Q: What does r2SCAN+rVV10 give for scandium tantalum germanide (ScTaGe) in I4/mmm?
A: The density is 8.82 g/cm³, the energy above competing phases is 23 meV/atom, the cohesive energy is 6.20 eV/atom and the states at Fermi level is 0.67 per eV per atom.

Task: estimate the r2SCAN+rVV10 result for the (11-1) surface of SrLaO2(O2) in Cm.
Answer: semilocal electron affinity 4.87 eV and semilocal ionisation energy 5.11 eV

Q: What does r²SCAN give for Cu11Ag9 in Cm?
A: The magnetic moment is 0.00 μB per atom.

Task: estimate the r2SCAN+rVV10 result for Ti6N5 in C2/m.
Answer: formation energy -1.93 eV per atom

Task: estimate the GGA-PBEsol result for a (10-10) slab of tantalum vanadium silicide (Ta2V3Si) in P63/mmc.
Answer: surface energy 2.78 J/m²

Q: What does r²SCAN give for PtZnGa intermetallic in Pnma?
A: The volume is 15.2 Å³ per atom.

Task: estimate the r²SCAN result for SrAu3In3 intermetallic in Pmmn.
Answer: magnetic moment 0.00 μB per atom

Q: What does r2SCAN+rVV10 give for calcium tetraboride in P4/mbm?
A: The volume is 10.4 Å³ per atom.

Q: What does r²SCAN give for WRu3 in P63/mmc?
A: The magnetic moment is 0.00 μB per atom.

Q: What does GGA-PBEsol give for ε-SnCu3 in Pmmn?
A: The magnetic moment is 0.00 μB per atom.

Task: estimate the r²SCAN result for cubic silver phosphate.
Answer: volume 13.6 Å³ per atom
In experiments on it, the volume is 13.68 Å³/atom (diffraction).

Task: estimate the r²SCAN result for PrPd2Cu3 intermetallic in Imm2.
Answer: bulk modulus 112 GPa

Q: What does r2SCAN+U give for a neutral V vacancy in LuV2O6 in P-1 (V-rich)?
A: The formation energy is 6.93 eV.

Q: What does HSE give for Vac_O^0 in orthorhombic VYO3?
A: The change of the net moment by a vacancy is 0.00 μB.

Q: What does the study of a defect (r2SCAN, against HSE06's band edges) give for Mg_i in zinc-blende gallium nitride in F-43m?
A: The defect's formation energy in mid-gap, under the growth that favours it is 2.86 eV and the interstitial's formation energy in mid-gap, from its element is 2.19 eV.

Q: What does r²SCAN give for barium aluminum arsenide (Ba3AlAs3) in Cmce?
A: The formation energy is -1.28 eV per atom.

Task: estimate the r²SCAN result for rubidium copper hafnium sulfide (RbCuHfS3) in Cmcm.
Answer: magnetic moment 0.00 μB per atom

Task: estimate the DFT-LDA result for Ca2Zn12Al5 intermetallic in R-3m.
Answer: bulk modulus 84 GPa

Task: estimate the r2SCANh result for In8Cu7GeS16 in I-4.
Answer: density 4.60 g/cm³ and energy above competing phases 87 meV/atom

Task: estimate the r2SCAN, harmonic result for zirconium tantalum tungsten carbide (Zr7Ta8WC16) in P-1.
Answer: lowest optical phonon at Γ (negative if imaginary) by r2SCAN -27 cm⁻¹, highest phonon at Γ without the LO shift by r2SCAN 694 cm⁻¹, lowest phonon among the waves that double the cell (negative if imaginary) by r2SCAN -33 cm⁻¹, most imaginary phonon (negative, or 0 if there is none) by r2SCAN -33 cm⁻¹ and top of the phonon spectrum by r2SCAN 694 cm⁻¹

Q: What does r²SCAN give for V24Bi7SbO72 in C2?
A: The magnetic moment is 0.00 μB per atom.

Task: estimate the r²SCAN result for CuAg9 intermetallic in C2/m.
Answer: volume 16.7 Å³ per atom

Task: estimate the r2SCAN+rVV10 result for SnSb4Se7 (10-10) in P-3m1 (remark: perhaps lowered by a distortion).
Answer: surface energy 0.28 J/m²

Q: What does r²SCAN give for magnesium zinc telluride (Mg2ZnTe3) in Cc?
A: The density is 4.30 g/cm³, the energy above competing phases is 13 meV/atom and the cohesive energy is 2.83 eV/atom.